First-principles data

Compound	Symmetry	Functional	Remark	Result	experimental value
CaNiIn4	Cmcm	the RPA on formation and cohesion (on r2SCAN's orbitals)	from fcc In	formation energy by the RPA -0.31 eV per atom	-
YZrB4	P6/mmm	the RPA on formation and cohesion (on r2SCAN's orbitals)	from hcp Zr	formation energy by the RPA -0.86 eV per atom	-
beta-niobium subnitride	-	the RPA on formation and cohesion (on r2SCAN's orbitals)	-	formation energy by the RPA -0.98 eV per atom; cohesive energy by the RPA 7.22 eV per atom	formation enthalpy -255.6 kJ/mol (298.15 K, combustion bomb calorimetry)
ThTiO4	I41/a	the RPA on formation and cohesion (on r2SCAN's orbitals)	from hcp Ti	formation energy by the RPA -3.59 eV per atom	-